open-framework Si (Si24), substitutional titanium dopant (site 3 of 3), 1-in-36 replacement by vdW-DF-cx -> calculated largest eigenvalue gap in the neighborhood of the Fermi level 0.409 eV, calculated energy of the lowest unoccupied state relative to the highest occupied state 0.409 eV; vs experiment: undoped Si (Cmcm): band gap 1.29 eV (powder, optical absorption edge)